| Crystal | Symmetry | System | Method | Remark | Result | experiment |
|---|---|---|---|---|---|---|
| cubic AlB3P4 | P-43m, no. 215 | - | GW (G0W0 from PBE) | - | calculated direct gap E_g,dir 1.691 eV | - |
| trigonal ReS8TiW2 | P3m1, no. 156 | - | PBE+D3(BJ) | - | volumetric mass density 6.796 g cm⁻³; nearest-neighbor distance averaged over all atoms 2.403 Å; cell length a 3.197 Å; lattice parameter c 23.70 Å; avg. NN distance at the Ti site (6 neighbors) 2.399 Å | - |
| willemite-II N4Si3 | - | - | PBEsol | - | calculated direct gap E_g,dir 4.128 eV | N4Si3 (c (cubic), Fd-3m): band gap 4.8 eV |
| tetragonal CoCu | I41/amd, no. 141 | - | r2SCAN | - | DOS within ~0.2 eV of E_F 0.700 states/eV per atom; average band velocity magnitude at E_F 3.628 10⁵ m/s; spin polarization near the Fermi level -62.08 %; largest single-site spin moment (m_max) 1.950 μB | - |
| cubic NbPt3 | Pm-3m, no. 221 | - | MACE-MPA-0 (machine-learned potential) | - | longitudinal sound speed in the polycrystalline material 4.344 km/s; transverse sound velocity v_t of the polycrystalline aggregate 2.072 km/s; Debye temperature from elastic constants 275.4 K | - |
| hexagonal Ag3BrCl2 | P-6m2, no. 187 | - | PBE | - | lowest Γ-point phonon frequency excluding acoustic modes (imaginary reported as negative) -38.54 cm⁻¹ | - |
| GeSi5N8 | R-3m | -2% biaxial strain in the (0001) plane | PET-OMat-S (machine-learned potential) | - | strain energy 16.92 meV per atom; average of the two in-plane principal stresses (tension taken as positive) -16.36 GPa | - |
| WTaSe3Te | P3m1 | -2.4% uniaxial strain along [11-20] | LDA | - | calculated VBM–CBM gap 0.0 eV | - |
| monoclinic GeN4Si2 | Pm, no. 6 | - | PET-OMAD-S+D3(BJ) (machine-learned potential) | - | volume 11 Å³/atom | - |
| tetragonal Al4CuRh | I422, no. 97 | +1% [110] uniaxial strain | MACE-MPA-0 (machine-learned potential) | - | volume 15 Å³/atom | - |
| NiCoAl2 | P4/mmm | - | PBE | - | DOS within ~0.2 eV of E_F 0.594 states/eV per atom; average band velocity magnitude at E_F 3.464 10⁵ m/s | - |
| TiWNbCo9 | P4mm | - | r2SCAN | - | DOS within ~0.4 eV of E_F 0.972 states/eV per atom | - |
| HT-clinoenstatite MgO3Si | - | +0.5% [100] uniaxial strain | PBE | - | lowest Γ-point phonon frequency excluding acoustic modes (imaginary reported as negative) 118.4 cm⁻¹; ε_∞ (isotropic average) 2.780; static refractive index n(0) averaged over directions 1.667 | unstrained MgO3Si (Pbca): electronic permittivity 2.76 (along a, 60 K, polarised infrared reflectance); unstrained MgO3Si (clinoenstatite, P21/c): refractive index 1.66 (at 589 nm) |
| Chevrel-phase LiMo6Se8 | R-3 | - | vdW-DF-cx | - | formation energy per atom -0.6 eV per atom | - |
| hexagonal ordered Hg0.5Zn0.5S | P63mc, no. 186 | +6.75% [1-100]/[0001] shear strain | WC | - | calculated direct gap E_g,dir 0.278 eV | - |
| tetragonal AgAl3 | P4/mmm, no. 123 | -3% equibiaxial strain in (001) | PBE | - | cell length a 2.802 Å; lattice parameter c 8.156 Å; volumetric mass density 4.897 g cm⁻³; nearest-neighbor distance averaged over all atoms 2.802 Å; smallest first-neighbour distance of aluminum 2.802 Å; maximum distance from Al to its first-shell neighbors 2.857 Å | - |
| 27R-CSi | - | - | LDA | - | directionally averaged hole effective mass (harmonic mean) 0.646 m_e | CSi (alpha, wurtzite, P63mc): hole mass 1 m_e (300 K) |
| Hf3IrSi4 | Pm | - | PET-OMat-S (machine-learned potential) | - | volume 16 Å³/atom | - |
| monoclinic As3Ga7P4 | Cm, no. 8 | lattice parameters set to In7P4As3 values | PBEsol | - | nearest-neighbor distance averaged over all atoms 2.556 Å; avg. NN distance at the Ga site (4 neighbors) 2.585 Å | - |
| monoclinic O4SiTi | C2, no. 5 | +4.5% [001] uniaxial strain, lateral dimensions fixed | HSEsol | - | calculated VBM–CBM gap 5.2 eV | - |
| monoclinic Co2LiO2S2 | Cm, no. 8 | +2.4% biaxial strain parallel to (001), zero out-of-plane strain | PET-OMat-S (machine-learned potential) | - | strain energy 8.451 meV per atom; average of the two in-plane principal stresses (tension taken as positive) 4.170 GPa | - |
| trigonal MoSSe | P3m1, no. 156 | - | PBE+D3(BJ) | - | volume 18 Å³/atom | - |
| tetragonal O6RuSnSr2 | I4/m, no. 87 | at a pressure of 10 GPa | PBEsol | - | cell length a 5.467 Å; lattice parameter c 7.999 Å; volumetric mass density 6.821 g cm⁻³; nearest-neighbor distance averaged over all atoms 2.071 Å; smallest first-neighbour distance of oxygen 1.958 Å; maximum distance from O to its first-shell neighbors 2.036 Å | - |
| rock-salt CdTe | - | -1.5% equibiaxial strain in (001) | PBE+D3(BJ) | - | volume 27 Å³/atom | unstrained CdTe (F-43m): volume 34.01 Å³/atom (diffraction) |
| rhombohedral In3O6Sc | R3, no. 146 | -3% [0001] uniaxial strain | MACE-MPA-0 (machine-learned potential) | - | volume 13 Å³/atom | - |
| Ru | - | +1% equibiaxial strain in (0001) | optB88-vdW | - | lowest Γ-point phonon frequency excluding acoustic modes (imaginary reported as negative) 185.3 cm⁻¹ | - |
| cubic Al2LiNi | Fm-3m, no. 225 | at a pressure of 2 GPa | PBE | - | calculated VBM–CBM gap 0.0 eV | - |
| tetragonal B2MoTi | I41md, no. 109 | - | PBEsol | - | DOS within ~0.2 eV of E_F 0.239 states/eV per atom | - |
| hexagonal Ge2IrNiPd2 | P-6m2, no. 187 | - | PBEsol | - | volumetric mass density 12.14 g cm⁻³; nearest-neighbor distance averaged over all atoms 2.489 Å; cell length a 4.160 Å; lattice parameter c 5.560 Å; avg. NN distance at the Ir site (3 neighbors) 2.402 Å | - |
| orthorhombic MoSe4Ti | Pmma, no. 51 | at a pressure of 3 GPa | PBE+D3(BJ) | - | calculated VBM–CBM gap 0.0 eV | - |
| CuGaO2 | P3m1 | - | PBE+U+D3(BJ) | - | DOS within ~0.2 eV of E_F 0.262 states/eV per atom; average band velocity magnitude at E_F 1.906 10⁵ m/s; spin polarization near the Fermi level -60.64 %; largest single-site spin moment (m_max) 0.135 μB | - |
| ScSbSTe2 | - | sheet | LAK | doubtful | electron affinity 4.6 eV | - |